We ran rigid-ion Morse (force field) on rhombohedral TiSi3O8 [R-3m, no. 166] (R3m configuration, 12% heteroatomic pairs) and found that its volume is 18.4 Å³ per atom. We ran r²SCAN on Sr2TiNbO6 [P4/mmm] (+2.4% uniaxial strain along [110]) and found that its volume is 12.8 Å³ per atom. When orthorhombic hafnium titanate [P21212, no. 18] is calculated with MACE-MPA-0+D3(BJ) (machine-learned potential), the volume is 11.3 Å³ per atom. When DyPtBi [F-43m] is calculated with r²SCAN, the volume is 25.2 Å³ per atom. When GeGa2Te4 [R3m] (+1.6% biaxial strain in the (0001) plane) is calculated with rev-vdW-DF2, the volume is 27.5 Å³ per atom. We ran PBE on orthorhombic Sc2BN3 [Immm, no. 71] and found that its volume is 9.9 Å³ per atom. We ran PBEsol on monoclinic GeSiN2O [P21, no. 4] ((010) in-plane biaxial strain of -0.75%) and found that its volume is 12.7 Å³ per atom. When Th (Fm-3m) is measured, the volume is 32.86 Å³/atom (diffraction). We ran r²SCAN on fcc thorium (I4/mmm before relaxation) and found that its volume is 32.0 Å³ per atom. We ran r²SCAN on tetragonal Pt2Cu3Al5 [P4/mmm, no. 123] ((001) in-plane biaxial strain of +1.5%) and found that its volume is 13.8 Å³ per atom. When Zn4SeTe3 [P-4m2] is calculated with PBE, the volume is 28.3 Å³ per atom. When trigonal Mo3WS5Se3 [P3m1, no. 156] ((0001) in-plane biaxial strain of +0.8%) is calculated with PBE+D3(BJ), the volume is 18.4 Å³ per atom. When monoclinic Fe3P2O10 [C2/m, no. 12] (uniaxially strained by +2% along [100]) is calculated with PBE, the volume is 11.7 Å³ per atom. As measured, unstrained Ta5Si3 (I4/mcm) has a volume of 15.44 Å³/atom (diffraction). When α-pentatantalum trisilicide ((001) in-plane biaxial strain of -0.8%) is calculated with r²SCAN, the volume is 15.7 Å³ per atom. Experimentally, unstrained CaSO4 (Cmcm) has a volume of 12.72 Å³/atom (diffraction). When anhydrite (CaSO4) [Cmcm] (-0.8% biaxial strain in the (001) plane) is calculated with r²SCAN, the volume is 12.5 Å³ per atom. When cubic AsTe [F-43m, no. 216] is calculated with r²SCAN+D3(BJ), the volume is 35.0 Å³ per atom. When In2GaAs3 [P3m1] is calculated with PET-MAD-S 1.6 (machine-learned potential), the volume is 26.6 Å³ per atom. When trigonal ScGa2N3 [P3m1, no. 156] is calculated with LDA, the volume is 11.9 Å³ per atom. When CdTe (F-43m) is measured, the volume is 34.01 Å³/atom (diffraction). We ran r²SCAN on rock-salt cadmium telluride and found that its volume is 28.2 Å³ per atom. Experimentally, LaNbO4 (C2/c) has a volume of 13.85 Å³/atom (diffraction). We ran PBEsol on tetragonal lanthanum niobate [P-4m2, no. 115] and found that its volume is 12.4 Å³ per atom. When cubic TiWCo4 [F-43m, no. 216] is calculated with PBE, the volume is 12.1 Å³ per atom. We ran PET-OMat-S (machine-learned potential) on SnGe2Si5 [P3m1] and found that its volume is 22.9 Å³ per atom. When tetragonal Fe2SSe [P4mm, no. 99] is calculated with LDA (remark: doubtful), the volume is 16.3 Å³ per atom. We ran rev-vdW-DF2 on Mo2STe3 [P3m1] (P3m1 order with 14% unlike pairs) and found that its volume is 23.5 Å³ per atom. We ran PET-OMat-S (machine-learned potential) on MnRu2Co [P3m1] and found that its volume is 12.3 Å³ per atom. We ran GFN1-xTB (tight binding) on trigonal HfSi5C6 [P3m1, no. 156] and found that its volume is 12.1 Å³ per atom. In experiments on BAs (F-43m), the volume is 13.63 Å³/atom (diffraction). We ran LDA on hexagonal boron arsenide [P63/mmc, no. 194] and found that its volume is 17.5 Å³ per atom. We ran PET-OMat-S+D3(BJ) (machine-learned potential) on MoSeTe [P-6m2] (-4.5% biaxial strain in the (0001) plane) and found that its volume is 20.4 Å³ per atom. When rhombohedral CsNaPb2F6 [R3, no. 146] is calculated with PBEsol, the volume is 19.4 Å³ per atom. When rhombohedral Ga5AlN6 [R3, no. 146] is calculated with MACE-MPA-0 (machine-learned potential), the volume is 11.5 Å³ per atom. When monoclinic YGa2AlN4 [Pm, no. 6] is calculated with PBEsol, the volume is 12.6 Å³ per atom. When tetragonal Pb2HfTiO6 [P4mm, no. 99] is calculated with SevenNet-l3i5 (machine-learned potential), the volume is 13.9 Å³ per atom. When tetragonal NaLiSc2Te4 [P4/mmm, no. 123] is calculated with PBE, the volume is 26.6 Å³ per atom.